DFT results

With TM, we obtain for Ag2CoSc3 in Cmmm (remark: doubtful: it includes the strain energy of another functional's geometry) a formation energy from the elements of -0.22 eV atom⁻¹.

Calculations on BrCl6Co2Cu2I in P1 with DFT (LDA) (remark: doubtful: it includes the strain energy of another functional's geometry) yield a formation energy from the elements of -0.59 eV atom⁻¹.

Calculations on Co2Cu2MoNi8W3 in I4/mmm with DFT (PBEsol) yield a formation energy from the elements of 0.18 eV atom⁻¹.

Calculations on ZrSe in Cmcm with hybrid DFT (HSE06) yield a formation energy from the elements of -1.46 eV atom⁻¹.

With r2SCAN+rVV10, we obtain for BaCoO8V2 in P-3 (remark: doubtful: it includes the strain energy of another functional's geometry) a formation energy from the elements of -2.31 eV atom⁻¹.

Calculations on Co3NiTaZr in R3m with WC (remark: doubtful: it includes the strain energy of another functional's geometry) yield a formation energy from the elements of -0.28 eV atom⁻¹.

Calculations on NbPd8 in I4/mmm with DFT (r2SCAN) yield a formation energy from the elements of -0.31 eV atom⁻¹.

Calculations on AlGa3Mg2Te8 in C2 with MACE-MPA-0+D3(BJ) (machine-learned potential) yield a formation energy from the elements of -0.46 eV atom⁻¹.

As measured, Cu4Ti (Pnma) has a formation enthalpy of -27.65 kJ/mol (calorimetry). With r2SCAN+D3(BJ), we obtain for Cu4Ti in Pnma a formation energy from the elements of -0.10 eV atom⁻¹.

With LAK, we obtain for BaSrMg5Ag5 in Pmmm (remark: doubtful: it includes the strain energy of another functional's geometry) a formation energy from the elements of -0.13 eV atom⁻¹.

Calculations on In2IrLa in Cmcm with DFT (LDA) (remark: doubtful: it includes the strain energy of another functional's geometry) yield a formation energy from the elements of -0.60 eV atom⁻¹.

With BLYP, we obtain for Co7Rh5 in P3m1 (remark: doubtful: it includes the strain energy of another functional's geometry) a formation energy from the elements of 0.12 eV atom⁻¹.